[DD-r²SCANH with spin-orbit coupling] In2Se2S (space group I4_1md, No. 109): theoretical band gap E_g = 2.92 eV
[HSE06 hybrid DFT] TiSn2O4 (space group P4_2/mbc, No. 135): theoretical direct band gap = 1.97 eV; vs experiment: band gap 1.5 eV (powder, surface photovoltage spectroscopy)
[HSE06, as a correction to r²SCAN+rVV10] SrSnF6 (space group R-3), (11-20) surface, against: CdTe: IP_HSE06 = 11.38 eV, EA (HSE06) = 4.05 eV
[HSE06 hybrid DFT] Ca2Lu2O5 (space group R-3m, No. 166): mean atomic volume = 13.8 A^3/atom
[r2SCAN meta-GGA] Ba2Mg4Cu6Si3 (space group R-3m, No. 166): mean atomic volume = 19.1 A^3/atom
[HSE06 hybrid DFT] In5Al7S18 (space group P1, No. 1): total magnetic moment per atom = 0.00 μB per atom
[r²SCAN+rVV10] Nb3Sb2Te5 (space group Pn-3m, No. 224): shear modulus μ = 71 GPa, Young's modulus = 173 GPa
[r2SCAN meta-GGA] NiGa16TiSn6O40(02-1) surface (space group P1, No. 1), NSP calculation: specific surface energy = 1.03 J/m²
[revTPSS] AlB2-type magnesium diboride (space group P6/mmm, No. 191): crystallographic density D_x = 2.67 g/cm^3, D(E_F) = 0.23 per eV per atom; vs experiment: density 2.57 g/cm³
[DFT-LDA] Sc4NbGe3(411) surface (space group I4/mcm, No. 140): specific surface energy = 1.74 J/m²
[band alignment in G0W0 (on r²SCAN's bands)] CsNdTe2(100) surface (space group Fd-3m, No. 227) (remark: 4f levels left out): ionization energy (G0W0) = 5.30 eV, E_vac − E_CBM (G0W0, most stable face) = 2.96 eV
[HSE06 with spin-orbit coupling] CsTh2AsP2 (space group P-3m1, No. 164): theoretical band gap E_g = 1.25 eV
[r²SCAN+rVV10] Ba3Pu2O7 (space group Cmc21): crystallographic density D_x = 7.90 g/cm^3, ΔE vs. competing phases = -3 meV per atom, cohesive energy (E_coh) = 6.13 eV per atom
[r²SCAN+rVV10] boron nitride (space group P3m1, No. 156): crystallographic density D_x = 3.51 g/cm^3, ΔE vs. competing phases = 30 meV per atom, cohesive energy (E_coh) = 6.93 eV per atom; vs experiment: BN (cubic (c-BN), F-43m): density 3.49 g/cm³; BN (phase not stated): cohesive energy 6.68 eV per atom (tetrahedrally bonded form)
[r2SCAN meta-GGA] Bi3AsO6 (space group C2/c, No. 15): mean atomic volume = 16.6 A^3/atom
[HSE06 hybrid DFT] Cs2AgH2I2F3 (space group C2): theoretical direct band gap = 3.86 eV, theoretical electronic band gap E_g with SOC included = 3.59 eV
[r2SCAN meta-GGA] Ti2Co3Ni3 (space group P6_3/mmc, No. 194): total magnetic moment per atom = 0.36 μB per atom
[HSE06, as a correction to r²SCAN] lanthanum oxytelluride(103) surface (space group I4/mmm, No. 139) (remark: about 1.9 eV more on a face of like energy): IP_HSE06 = 4.41 eV, EA (HSE06) = 1.64 eV
[r2SCAN meta-GGA] LaPtCu4 (space group F-43m, No. 216): mean atomic volume = 15.3 A^3/atom
[r2SCAN meta-GGA] Sc5Zr5N4(10-13) surface (space group P-3m1, No. 164): specific surface energy = 1.66 J/m²
[r2SCAN meta-GGA] Ca12Te4O25 (space group P1): crystallographic density D_x = 4.04 g/cm^3, ΔE vs. competing phases = 31 meV per atom, cohesive energy (E_coh) = 5.09 eV per atom
[r2SCAN meta-GGA] Gd2Mn2O7 (space group P2_1, No. 4): mean atomic volume = 11.2 A^3/atom
[r2SCAN meta-GGA] Y4Pt9Al24 (space group Amm2, No. 38): mean atomic volume = 16.9 A^3/atom
[r2SCAN meta-GGA] SrLaCuS3 (space group Pnma, No. 62): formation energy from the elements = -1.97 eV per atom
[r2SCAN meta-GGA] LuBiMg2O6 (space group R3, No. 146): crystallographic density D_x = 7.31 g/cm^3, ΔE vs. competing phases = 9 meV per atom, cohesive energy (E_coh) = 5.20 eV per atom
[r2SCAN meta-GGA] MgBeSn2P4 (space group I-4), (123) surface (remark: may be polar): specific surface energy = 0.98 J/m²
[r²SCAN+rVV10] Zr2In2Si3Te (space group Pmmm, No. 47): Wulff shape elongation = 1.08, flatness of the equilibrium crystal habit = 3.65, largest {hkl} Wulff area fraction = 67 %, weighted surface energy of the Wulff shape = 0.63 J/m², energy of formation for a particle 5 nanometres in size = -0.436 eV per atom, equilibrium morphology sphericity = 0.68
[r2SCAN meta-GGA] Sc3Ti3N5 (space group Pmmm, No. 47), dilute Cu impurity: solution energy of Cu = 2.65 eV, enthalpy of solution of Cu at saturation = 2.72 eV, ΔV per Cu atom = 13.4 Å³, enthalpy of solution at saturation relative to that from the pure element = 0.07 eV
[r2SCAN meta-GGA] DyNiTl (space group P-62m), (11-21) surface, no spin: specific surface energy = 1.09 J/m²
[r2SCAN meta-GGA] Na3PO3S(01-12) surface (space group R3c, No. 161) (remark: may be polar): specific surface energy = 0.86 J/m²
[r2SCAN meta-GGA] La2AcBC2N(010) surface (space group Cmcm, No. 63): specific surface energy = 0.80 J/m²
[r2SCAN meta-GGA] Tl2Sr4O7 (space group Cmcm), (001) surface: specific surface energy = 0.80 J/m²